First-principles data

Formula & Space group & System & Theory & Remark & Result & experiment \\
\hline
Ba2CoAuN2 & Pmmm & on the lattice of Ba2CoCuN2 & PBEsol+DMFT & - & largest local d moment surviving at long times in the paramagnet 1.681 μB; largest equal-time local magnetic moment of any d shell 1.992 μB & - \\
TiHf2VO8 & C222 & - & HSE06 & - & net spin moment 0.1 μB per atom & - \\
Sc2Ni9Ga & P4/mmm & +2.4% biaxial strain in the (001) plane & HSE06 & doubtful: the cells may be in different spin or electronic states, so their differences needn't come from the stated change & net spin moment 0.2 μB per atom & - \\
Ca2ZnWO6 & I4/m, #87 & lattice fixed to that of Sr2ZnWO6 & PBEsol & - & onset energy of strong light absorption (abs. coeff. 10/μm) 3.304 eV; optical reflectance for 589 nm light 18.64 %; real refractive index (589 nm) 2.519; imaginary part of the refractive index at 589 nm 0.000; real refractive index (193 nm) 2.341; imaginary part of the refractive index at 193 nm 0.976 & - \\
Se (selenium) & C2/c, #15 & (001)-plane biaxial strain: +1%, cell clamped out of plane & HSE06+D3(BJ) & - & calculated smallest direct gap 1.857 eV & unstrained Se (P3221): smallest direct gap 1.95 eV (at an unstated temperature) \\
In6AlSb7 & R3m, #160 & under uniaxial strain of +2% in the [0001] direction & r²SCAN & - & cell volume per atom 35 Å^3/atom & - \\
OF2 & Pnma & at 2 GPa & rev-vdW-DF2 & doubtful & mh* (harmonic average over directions) 4.080 mₑ & - \\
Ta3MoC4 & Pm-3m, #221 & - & RPA@r²SCAN & - & formation energy per atom -0.5 eV/atom & - \\
MgSn5O6 & P4mm, #99 & - & MACE-MPA-0+D3(BJ) (machine-learned potential) & - & wavenumber of the lowest-lying optical phonon at the Brillouin zone centre (negative if imaginary) 28.23 cm-1 & - \\
Zr3Ru2Si4 & C2/m, #12 & - & r²SCAN-L & - & formation energy per atom -0.8 eV/atom & - \\
RhCoPtAl & Pmmm, #47 & magnetic ordering: UUD & HSE06 & doubtful & E − E(parallel-spin start) -46.38 meV per Co atom & - \\
CaLaSe2 & P4/mmm, #123 & +0.75% equibiaxial strain in (001) & r²SCAN & - & density of electronic states g(E) within roughly 0.2 eV on either side of the Fermi level 0.357 states/eV per atom; mean Fermi speed 6.851 10⁵ m/s; energy difference ΔE with respect to the unstrained lattice 1.580 meV/atom; average in-plane stress (σxx + σyy)/2 (tensile > 0) 1.187 GPa & - \\
OsRhPtNi & Pmmm & - & PBEsol & - & theoretical density 17.05 g/cm3; mean NN distance 2.652 Å; a 3.735 Å; lattice constant b 3.764 Å; cell parameter along the c axis 3.788 Å; average distance from the Os site to its 12 nearest neighbors 2.661 Å & - \\
CaPt2ZnSn & P4/nmm, #129 & - & r²SCAN-L & - & formation energy per atom -0.7 eV/atom & - \\
ZnZrPd2 & P63/mmc, #194 & lattice fixed to that of MgZrPd2 & PET-OMAD-S (machine-learned potential) & - & GH 34.31 GPa; VRH Young's modulus 93.63 GPa; single-crystal elastic constant C11 164.8 GPa; single-crystal elastic constant C12 87.86 GPa; single-crystal elastic constant C13 79.54 GPa; single-crystal elastic constant C33 218.0 GPa & - \\
Hg3Cd5S7Se & P3m1, #156 & lattice fixed to that of Hg3Zn5S7Se & LDA & doubtful: the gap is so narrow that the bands may be crossed or inverted & calculated smallest direct gap 0.103 eV & - \\
NpSO5 & - & 2D form, isotropic in-plane strain of +2.4% & HISS & - & ionisation energy 9.0 eV & - \\
InGa5P3As3 & Pmm2 & - & PBEsol & - & cell volume per atom 22 Å^3/atom & - \\
BeCdSiO4 & I-4 & on the lattice of BeCdGeO4 & SevenNet-0+D3(BJ) (machine-learned potential) & - & bulk modulus B 82 GPa & - \\
Pb3SnS4 & C2/c, #15 & under uniaxial strain of -0.5% in the [001] direction & HSE03 & - & calculated smallest direct gap 0.344 eV & - \\
CAtN & R3m, #160 & - & PET-MAD-S 1.6+D3(BJ) (machine-learned potential) & - & formation energy per atom 0.5 eV/atom & - \\
AgCu2Al4 & Cmmm & - & PET-OMat-S (machine-learned potential) & - & cell volume per atom 16 Å^3/atom & - \\
MgBe3S3Se & Pmm2 & - & B3PW91 & - & calculated smallest direct gap 4.235 eV & - \\
MoCo3Pt4 & I4/mmm, #139 & - & vdW-DF & - & calculated bandgap 0.0 eV & - \\